Simulation summary

Within r²SCAN+rVV10, ditungsten carbide in R-3m, no. 166 is found to have a cell volume per atom of 12.3 Å³ per atom.
Within TASK, CuAlSTe in Cc (+2% biaxial strain in the (001) plane) is found to have a calculated smallest direct gap of 2.187 eV.
TiRh2In in P4/mmm, no. 123 was studied in PET-MAD-S 1.6 (machine-learned potential) (remark: doubtful: it relaxed to a cell whose proportions differ from the given one's by over 8%), where its enthalpy of formation equals -0.79 eV per atom.
GaAl2As2P in Cm, no. 8 was studied in DFT (PBEsol), where its harmonic mean of the directional hole effective masses equals 0.224 m0, its GH equals 42.93 GPa, its VRH-averaged elastic modulus E equals 108.4 GPa, its ν_VRH equals 0.263 and its empirical Vickers hardness estimate equals 6.482 GPa.
Ca4Pd4ZnHg in C2/m, no. 12 was studied in DFT (PBEsol), where its minimum optical phonon frequency ω_min at the Γ point (imaginary modes negative) equals 44.96 cm^-1.
Within DFT (PBEsol), BeZn3Se2STe in Cm, no. 8 is found to have a calculated energy gap of 1.39 eV.
Rb2LiAlF6 in Fm-3m, no. 225 was studied in HSE06 hybrid DFT, where its calculated smallest direct gap equals 9.760 eV.
Within LDA+SOC, D019 Mn3Ge (+0.8% biaxial strain in the (0001) plane) is found to have a D(E) averaged from about 0.2 eV below to about 0.2 eV above EF of 1.574 states/eV per atom, a maximum spin magnetic moment on a single atom of 2.010 μ_B and a largest orbital moment magnitude on any atom of 0.027 μ_B. Experiment gives unstrained Mn3Ge (hexagonal, breathing kagome, P63/mmc) an ordered moment of 2.2 μB (for Mn, 10 K, polarized neutron diffraction).
Ta2CrMn2Fe in C2/m, no. 12 was studied in r²SCAN+rVV10 (remark: doubtful), where its magnetization M equals 0.79 Bohr magnetons per atom.
Within BEEF-vdW, AgSbAsF12 in P1, no. 1 is found to have an enthalpy of formation of -2.01 eV per atom.
BeZn3Se4 in P3m1, no. 156 was studied in DFT (PBEsol), where its cell volume per atom equals 21.0 Å³ per atom.
KB2SbO6 in R-3, no. 148 was studied in SevenNet-l3i5 (machine-learned potential), where its minimum optical phonon frequency ω_min at the Γ point (imaginary modes negative) equals 111.1 cm^-1.